Computed values

Task: estimate the r²SCAN result for a freestanding sheet of GeSb2Te4 (GST124).
Answer: calculated band-gap energy 0.5 eV

Task: estimate the HSE result for Al5InN3As3 (#156) (on the lattice of InAl5N3P3).
Answer: calculated band-gap energy 0.0 eV

Q: What does HSE03 give for wurtzite magnesia (#186) (on the lattice of ZnO)?
A: The calculated band-gap energy is 5.1 eV.
As measured, unstrained MgO (magnesia, Fm-3m) has a band gap of 7.8 eV.

Task: estimate the r²SCAN result for Be2C (Fm-3m) (-2.25% uniaxial strain along [111], other dimensions held).
Answer: calculated band-gap energy 1.5 eV

Q: What does PBE0@PBE give for Tl3PBr6 (#225) (at 1.5 GPa)?
A: The calculated band-gap energy is 1.3 eV.

Q: What does r²SCAN give for Cu5Ag3O4 (#5)?
A: The calculated band-gap energy is 0.5 eV.

Q: What does LDA give for Al2ScBN4 (#156) (on the lattice of GaAl2BN4)?
A: The calculated band-gap energy is 2.2 eV.

Task: estimate the GGA-PBE result for W5TaN6 (#6).
Answer: calculated band-gap energy 0.0 eV

Task: estimate the HSE result for NbCuO3 (#167) (-1% biaxial strain in the (0001) plane).
Answer: calculated band-gap energy 1.4 eV
Experimentally, unstrained NbCuO3 (C2/m) has a band gap of 2.0 eV (approximate value).

Task: estimate the HSEsol result for HfMg4N4 (#215).
Answer: calculated band-gap energy 3.5 eV

Q: What does GGA-PBE give for ZnTlGaO4 (R3m) (+2% uniaxial strain along [11-20], other dimensions held)?
A: The calculated band-gap energy is 0.3 eV.

Q: What does HSEsol give for TaNbP2 (Imm2) (+0.75% uniaxial strain along [010]) (remark: doubtful: the step to a band edge, which was taken from another method's bands, may not hold here)?
A: The calculated band-gap energy is 0.0 eV.

Q: What does GFN1-xTB (tight binding) give for SnGe3Si12 (#160) (-0.75% biaxial strain in the (0001) plane)?
A: The calculated band-gap energy is 0.0 eV.

Task: estimate the GGA-PBE result for FeSr2I6 (#225).
Answer: calculated band-gap energy 0.6 eV

Task: estimate the HSE06@PBE result for KH2PO3S (#8) (+2% biaxial strain in the (100) plane).
Answer: calculated band-gap energy 5.9 eV

Task: estimate the PBE+U result for InCu2ScO4 (#10) (-4.5% uniaxial strain along [100], other dimensions held).
Answer: calculated band-gap energy 1.6 eV

Task: estimate the HSE06@PBE result for Ga2AgLiS4 (#121) (+1.2% biaxial strain in the (001) plane).
Answer: calculated band-gap energy 2.5 eV

Q: What does LDA give for SnZnCu2O4 (#164) (-1.5% biaxial strain in the (0001) plane)?
A: The calculated band-gap energy is 0.0 eV.

Task: estimate the GGA-PBE result for CoNi2Si6 (P-3m1) (-0.75% biaxial strain in the (0001) plane).
Answer: calculated band-gap energy 0.0 eV

Task: estimate the GGA-PBEsol result for Y2HgSe4 (P3m1) (at 1.5 GPa) (remark: doubtful: the gap is so narrow that the bands may be crossed or inverted).
Answer: calculated band-gap energy 0.1 eV

Task: estimate the WC result for vacancy-ordered double perovskite cesium hexachlorohafnate.
Answer: calculated band-gap energy 4.2 eV
In experiments on Cs2HfCl6 (Fm-3m), the optical gap is 5.6 eV (powder, photoluminescence excitation maximum of the intrinsic 375 nm emission).

Task: estimate the GW (G₀W₀@PBE) result for HfO2 (hafnium dioxide) (#137).
Answer: calculated band-gap energy 6.2 eV
As measured, HfO2 (monoclinic, P21/c) has a band gap of 5.7 eV.

Q: What does GW (G₀W₀@PBE) give for ZrSSe (P3m1)?
A: The calculated band-gap energy is 1.1 eV.
Experiment gives ZrSSe (P-3m1) a band gap of 1.46 eV (single crystal, n-type, approximate).

Task: estimate the r²SCAN+rVV10 result for titania-B.
Answer: calculated band-gap energy 3.2 eV
Experiment gives it a band gap of 3.0 eV (TiO2 (B), n-type).